{"compound": "Hg₃PAs", "space_group": "P-6m2, No. 187", "method": "DFT-PBE", "N(E) within ~0.2 eV of E_F [states/eV per atom]": 0.274}
{"compound": "aluminum gallium magnesium oxide (AlGaMgO₄)", "space_group": "R3m, No. 160", "system": "at 9 GPa", "method": "DFT-PBEsol", "unit-cell edge length a [angstrom]": 3.104, "cell parameter along the c axis [angstrom]": 24.86, "theoretical density [g/cm3]": 4.443, "mean nearest-neighbour distance [angstrom]": 1.898, "shortest Al–X distance (X in the first shell) [angstrom]": 2.000, "longest Al–X distance (X = first-shell neighbor) [angstrom]": 2.004}
{"compound": "hafnium titanium nitride (HfTiN₂)", "space_group": "Pmmn, No. 59", "system": "-3% biaxial strain in the (001) plane", "method": "DFT-r2SCAN", "N(E) within ~0.2 eV of E_F [states/eV per atom]": 0.339, "E(ε) − E(0) [meV atom⁻¹]": 36.19, "average in-plane stress (tensile positive) [GPa]": -18.80}
{"compound": "intermetallic Mn₃FeNi₄", "space_group": "P4/mmm, No. 123", "system": "+1% biaxial strain in the (001) plane", "method": "DFT-PBEsol", "N(E) within ~0.2 eV of E_F [states/eV per atom]": 0.788, "spin polarization near the Fermi level [%]": -55.44, "maximum local spin moment [μ_B]": 3.423, "E(ε) − E(0) [meV atom⁻¹]": 0.558, "average in-plane stress (tensile positive) [GPa]": 0.643}
{"compound": "alpha-beryllium sulfate", "system": "at 2 GPa", "method": "DFT-PBE", "computed bandgap [eV]": 7.05}
{"compound": "SnSbBr", "space_group": "P3m1, No. 156", "system": "on the lattice of SnAsBr", "method": "optB88-vdW", "computed bandgap [eV]": 0.00}
{"compound": "antimony sulfide (Sb₂S₃)", "space_group": "R-3m, No. 166", "method": "PBE+D3(BJ)", "bulk modulus B [GPa]": 39, "lab value": "Sb2S3 (Pnma): bulk modulus = 27.2 GPa (300 K, synchrotron powder XRD)"}
{"compound": "strontium zirconium niobium oxide (Sr₂ZrNbO₆)", "space_group": "Pmm2, No. 25", "method": "MACE-MPA-0 (machine-learned potential)", "average volume per atom [Å³/atom]": 14.2}
{"compound": "copper zinc titanium sulfide (Cu₂ZnTiS₄)", "space_group": "I-4, No. 82", "method": "DFT-r2SCAN", "average volume per atom [Å³/atom]": 18.8}
{"compound": "tungsten molybdenum sulfide (WMoS₄)", "space_group": "P-6m2, No. 187", "system": "+1.2% uniaxial strain along [11-20]", "method": "PBE+D3(BJ)", "average volume per atom [Å³/atom]": 17.5}
{"compound": "NaCl-type tin monoselenide", "method": "r²SCAN+rVV10", "energy difference ΔE with respect to the Cmcm phase [meV atom⁻¹]": 21.79}
{"compound": "zinc oxide (ZnO)", "space_group": "P4₂/mnm, No. 136", "method": "GW (G0W0 from PBE)", "computed E_g^dir [eV]": 1.970, "lab value": "ZnO (P63mc): band gap = 3.37 eV (300 K)"}